DFT results

Calculations on SnIn2CuSr in I4mm, #107 with DFT (r2SCAN) yield a volume per atom of 25.1 A^3/atom.
Calculations on Al2Ga3P3As2 in Imm2, #44 with GFN1-xTB (tight binding) yield a volume per atom of 22.4 A^3/atom.
Calculations on BiSrBS4 in C2/m, #12 (-1.2% biaxial strain in the (100) plane) with DFT (r2SCAN) yield a volume per atom of 23.4 A^3/atom.
With DFT (r2SCAN), we obtain for Sb2O3 (antimony trioxide) in P-421c, #114 a volume per atom of 17.9 A^3/atom. As measured, Sb2O3 (Fd-3m) has a volume of 17.17 Å³/atom (diffraction).
With r2SCAN+D4, we obtain for Ga2Se2S in Cm a volume per atom of 25.6 A^3/atom.
With PET-OMAD-S (machine-learned potential), we obtain for SnSiGe2 in Pm, #6 (+2% uniaxial strain along [010]) a volume per atom of 25.0 A^3/atom.
With DFT (r2SCAN), we obtain for MgLaNi2Zn2 in P-3m1 a volume per atom of 17.6 A^3/atom.
Calculations on GaLiSTe in Cc, #9 with DFT (r2SCAN) yield a volume per atom of 24.7 A^3/atom.
With DFT (r2SCAN), we obtain for AgLaBaS3 in Cmcm, #63 a volume per atom of 26.4 A^3/atom.
Calculations on GaSc2N3 in Immm, #71 with CHGNet 0.3.0 (machine-learned potential) yield a volume per atom of 10.9 A^3/atom.
Calculations on SnGaAgO4 in I-4, #82 with vdW-DF3-opt1 yield a volume per atom of 16.0 A^3/atom.
With MACE-MPA-0 (machine-learned potential), we obtain for V3SnO8 in Immm a volume per atom of 10.9 A^3/atom.
With rVV10, we obtain for Sn3NbS8 in P-3m1, #164 a volume per atom of 23.2 A^3/atom.
Calculations on Sn3TeSe8 in R-3m, #166 with DFT (LDA) yield a volume per atom of 25.5 A^3/atom.
With DFT (LDA), we obtain for Nb3B4 in Immm (-2.4% biaxial strain in the (100) plane) a volume per atom of 9.8 A^3/atom. In experiments on unstrained Nb3B4 (Immm), the volume is 10.97 Å³/atom (diffraction).
With optPBE-vdW, we obtain for MgKRbGeO4 in I-4, #82 a volume per atom of 16.7 A^3/atom.
Calculations on Sc2AlN in P63/mmc with r2SCAN+rVV10 yield a volume per atom of 16.1 A^3/atom.
With LAK, we obtain for L10 PtV (+1% biaxial strain in the (001) plane) a volume per atom of 14.6 A^3/atom. As measured, unstrained PtV (P4/mmm) has a volume of 14.08 Å³/atom (diffraction).
Calculations on RaInO6I in P312 with DFT-PBEsol yield a volume per atom of 16.7 A^3/atom.
Calculations on Zn2CdSeTe2 in I-4m2, #119 with Stillinger-Weber (force field) yield a volume per atom of 28.1 A^3/atom.
With hybrid DFT (HSE06), we obtain for YGe3 in Cmcm, #63 (-2% uniaxial strain along [010]) a volume per atom of 20.3 A^3/atom.
With BLYP, we obtain for In2La3 in Immm, #71 (remark: doubtful: it relaxed to a cell whose proportions differ from the given one's by over 8%) a volume per atom of 35.4 A^3/atom.
Calculations on stannite Cu2CdSnS4 in I-42m with revPBE0 yield a volume per atom of 21.9 A^3/atom.
With hybrid DFT (HSE06), we obtain for Pt3Zn in P4/mmm a volume per atom of 14.7 A^3/atom. In experiments on Pt3Zn (Pm-3m), the volume is 14.75 Å³/atom (diffraction).
Calculations on Al3Ru5 in P-6m2, #187 with r2SCAN-L yield a volume per atom of 14.2 A^3/atom.
With MS-B86bl, we obtain for Cu3GaSc2O6 in C2/m, #12 a volume per atom of 12.5 A^3/atom.
Calculations on EuC2 (europium dicarbide) in I4/mmm, #139 (+2% biaxial strain in the (001) plane) with DFT-PBEsol yield a volume per atom of 16.1 A^3/atom. Measurements on unstrained EuC2 (C2/c) find a volume of 18.70 Å³/atom (298 K, diffraction).
Calculations on PbPtAl2Ca in Fmm2, #42 with HISS yield a volume per atom of 21.6 A^3/atom.
With MACE-MPA-0 (machine-learned potential), we obtain for Cu4FeS4 in I-42m, #121 (+2% uniaxial strain along [001]) a volume per atom of 16.9 A^3/atom.
With PET-OMAD-S (machine-learned potential), we obtain for PtMgLiSb in F-43m, #216 a volume per atom of 16.8 A^3/atom.
Calculations on PdSrF6 in Fm-3m, #225 (+2% biaxial strain in the (001) plane) with DFT (LDA) yield a volume per atom of 19.6 A^3/atom.
With DFT (LDA), we obtain for TiNi2In in Fm-3m a volume per atom of 13.3 A^3/atom.